| Crystal | Symmetry | System | Method | Result | measured |
|---|---|---|---|---|---|
| tausonite (STO) | - | starting symmetry: Pmmm | MACE-MPA-0 (machine-learned potential) | Poisson's ratio (Hill average) 0.242; longitudinal speed of sound in a polycrystal 8.003 km/s; transverse speed of sound in a polycrystal 4.668 km/s; elastic Debye temperature 668.4 K | Poisson's ratio = 0.24, longitudinal speed of sound = 8.03 km/s (perovskite, isotropic aggregate), transverse speed of sound = 4.778 km/s (perovskite, cubic, 298 K, Hill average of single-crystal constants, ultrasonic pulse), Debye temperature = 515 K (from heat capacity below 9 K, on a single crystal) |
| rubidium platinum hydride Rb₂PtH₆ | Fm3̄m | constrained to the Cs₂PtH₆ lattice | vdW-DF | Poisson's ratio (Hill average) 0.191; longitudinal speed of sound in a polycrystal 2.124 km/s; transverse speed of sound in a polycrystal 1.313 km/s; elastic Debye temperature 156.2 K | - |
| zinc-blende SnC | F-43m | - | LDA | Poisson's ratio (Hill average) 0.236; Vickers hardness (empirical estimate) 13.81 GPa; longitudinal speed of sound in a polycrystal 6.172 km/s; transverse speed of sound in a polycrystal 3.630 km/s; elastic Debye temperature 479.1 K | - |
| zincblende aluminium phosphide | - | - | r2SCAN+D4 | Poisson's ratio (Hill average) 0.264; Vickers hardness (empirical estimate) 7.867 GPa; longitudinal speed of sound in a polycrystal 8.275 km/s; transverse speed of sound in a polycrystal 4.688 km/s; elastic Debye temperature 569.0 K | microindentation hardness = 5.5 GPa, Debye temperature = 687 K (300 K) |
| ZrNbF6 | I4/mmm | - | MACE-MPA-0 (machine-learned potential) | Poisson's ratio (Hill average) 0.371 | - |
| intermetallic LaIn₃ | Pm3̄m | - | PBEsol | Poisson's ratio (Hill average) 0.264; longitudinal speed of sound in a polycrystal 3.654 km/s; transverse speed of sound in a polycrystal 2.070 km/s; elastic Debye temperature 231.3 K | Debye temperature = 168.5 K (calorimetric, from lattice specific heat above 20 K) |
| zinc magnesium iron hydride ZnMgFeH₆ | F4̄3m | - | PBEsol | Poisson's ratio (Hill average) 0.278; longitudinal speed of sound in a polycrystal 6.255 km/s; transverse speed of sound in a polycrystal 3.467 km/s; elastic Debye temperature 608.1 K | - |
| ordered Sn₀.₅Si₀.₅O₂ | F4̄3m | - | LDA | Poisson's ratio (Hill average) 0.394; longitudinal speed of sound in a polycrystal 7.299 km/s; transverse speed of sound in a polycrystal 3.055 km/s; elastic Debye temperature 369.7 K | - |
| ordered Ga₀.₂₅Sc₀.₇₅N | P4̄3m | - | PBEsol | Poisson's ratio (Hill average) 0.365; longitudinal speed of sound in a polycrystal 7.317 km/s; transverse speed of sound in a polycrystal 3.377 km/s; elastic Debye temperature 475.4 K | - |
| intermetallic CuGa₄ | Im3̄m | - | PET-OMat-S (machine-learned potential) | Poisson's ratio (Hill average) 0.351; longitudinal speed of sound in a polycrystal 3.777 km/s; transverse speed of sound in a polycrystal 1.811 km/s; elastic Debye temperature 227.7 K | - |
| titania | Fm3̄m | constrained to the HfO₂ lattice | PBEsol | Poisson's ratio (Hill average) 0.346 | unstrained TiO2 (rutile, P42/mnm): Poisson's ratio = 0.28 |
| NaCl-type indium(III) phosphide | - | - | PBE | Poisson's ratio (Hill average) 0.294; longitudinal speed of sound in a polycrystal 4.609 km/s; transverse speed of sound in a polycrystal 2.491 km/s; elastic Debye temperature 298.8 K | InP (cubic, F-43m): Debye temperature = 420 K (300 K); InP (zincblende, F-43m): Poisson's ratio = 0.37 (single crystal, 300 K, stress and strain within (111) plane, derived from measured elastic constants, ultrasound velocity), longitudinal speed of sound = 5.13 km/s (300 K), transverse speed of sound = 3.1 km/s (300 K) |